{"compound": "ordered Cd0.875Hg0.125Se0.875Te0.125", "space_group": "P3m1", "method": "HSE12", "theoretical widest DOS gap near the Fermi level EF [eV]": 0.913, "theoretical energy of the lowest unoccupied state relative to the highest occupied state [eV]": 0.913}
{"compound": "Al5InP2As4", "space_group": "P3m1", "method": "RS-DDH", "theoretical widest DOS gap near the Fermi level EF [eV]": 1.291, "theoretical energy of the lowest unoccupied state relative to the highest occupied state [eV]": 1.291}
{"compound": "orthorhombic LaInO3", "space_group": "Pnma", "system": "Ge substituting for In, 1 in 8", "method": "PBEsol", "theoretical widest DOS gap near the Fermi level EF [eV]": 2.648, "theoretical energy of the lowest unoccupied state relative to the highest occupied state [eV]": 0.000}
{"compound": "orthorhombic AgCNS", "space_group": "Pnnm", "method": "TPSSh", "theoretical widest DOS gap near the Fermi level EF [eV]": 3.313, "theoretical energy of the lowest unoccupied state relative to the highest occupied state [eV]": 3.313, "experiment": "AgCNS (C2/c): band gap 3.4 eV (powder, nanostructure, diffuse reflectance)"}
{"compound": "ordered Cd0.5Zn0.5S0.5Se0.5", "space_group": "Pm", "system": "neutral interstitial Zn, simulation box of 32 atoms", "method": "HSE06", "remark": "doubtful", "theoretical widest DOS gap near the Fermi level EF [eV]": 0.575, "experiment": "Cd0.5Zn0.5S0.5Se0.5 (wurtzite, P63mc): band gap 2.45 eV (film, 300 K, optical transmission)"}
{"compound": "Tl3BO3", "space_group": "P63/m", "system": "Ga substituting for B, 1 in 4", "method": "HSE06", "theoretical widest DOS gap near the Fermi level EF [eV]": 1.736, "theoretical energy of the lowest unoccupied state relative to the highest occupied state [eV]": 1.736}
{"compound": "B3Si", "space_group": "Imma", "method": "PBEsol", "theoretical widest DOS gap near the Fermi level EF [eV]": 1.323, "theoretical energy of the lowest unoccupied state relative to the highest occupied state [eV]": 1.323, "experiment": "band gap 2.0 eV (diffuse reflectance)"}
{"compound": "elpasolite BiNaCs2F6", "space_group": "Fm-3m", "system": "neutral F monovacancy, simulation box of 30 atoms", "method": "HSE06", "theoretical widest DOS gap near the Fermi level EF [eV]": 2.914, "theoretical energy of the lowest unoccupied state relative to the highest occupied state [eV]": 1.271, "total spin moment ms of the cell [μ_B]": 1, "largest single-site spin moment (m_max) [μ_B]": 0.369}
{"compound": "Cs2SnBr2Cl4", "space_group": "I4/mmm", "system": "I substituting for Br, 1 in 8", "method": "evGW0@r2SCAN", "remark": "doubtful", "theoretical widest DOS gap near the Fermi level EF [eV]": 4.676}
{"compound": "MgCrF6", "space_group": "P312", "system": "neutral F interstitial, 24-atom cell", "method": "HSE06", "remark": "doubtful", "theoretical widest DOS gap near the Fermi level EF [eV]": 2.969}
{"compound": "fergusonite YNbO4", "space_group": "C2/c", "system": "Al substituting for Nb, 1 in 4", "method": "DD-r2SCANH", "theoretical widest DOS gap near the Fermi level EF [eV]": 2.980, "theoretical energy of the lowest unoccupied state relative to the highest occupied state [eV]": 2.798, "total spin moment ms of the cell [μ_B]": 2, "largest single-site spin moment (m_max) [μ_B]": 0.707, "experiment": "undoped YNbO4 (C2/c): optical gap 4.1 eV (absorbance spectrum)"}
{"compound": "In2Si2P3Br3", "system": "substitutional Cd impurity at the In site in a sheet, 16.7% Cd doping", "method": "PBEsol", "theoretical widest DOS gap near the Fermi level EF [eV]": 1.430, "theoretical energy of the lowest unoccupied state relative to the highest occupied state [eV]": 0.000}
{"compound": "BiKSSe", "space_group": "R3m", "method": "HSE06", "theoretical widest DOS gap near the Fermi level EF [eV]": 1.914, "theoretical energy of the lowest unoccupied state relative to the highest occupied state [eV]": 1.914}
{"compound": "SnCa2O4", "space_group": "Pbam", "system": "substitutional Ir impurity at the Sn site, 1 out of 4", "method": "HSE06", "remark": "doubtful", "theoretical widest DOS gap near the Fermi level EF [eV]": 1.826, "experiment": "undoped SnCa2O4 (Pbam): band gap 5.05 eV"}
{"compound": "ordered Sc0.4In0.4Ga0.2N", "space_group": "R3m", "system": "neutral Ga on the In site (site 1 of 2), simulation box of 30 atoms", "method": "r2SCAN", "theoretical widest DOS gap near the Fermi level EF [eV]": 2.114, "theoretical energy of the lowest unoccupied state relative to the highest occupied state [eV]": 2.114}
{"compound": "chalcopyrite MgSiAs2", "system": "substitutional Ag impurity at the Si site, 1 out of 16", "method": "HSE06", "theoretical widest DOS gap near the Fermi level EF [eV]": 0.957, "theoretical energy of the lowest unoccupied state relative to the highest occupied state [eV]": 0.494, "total spin moment ms of the cell [μ_B]": 3, "largest single-site spin moment (m_max) [μ_B]": 0.245, "experiment": "undoped MgSiAs2 (I-42d): band gap 1.83 eV"}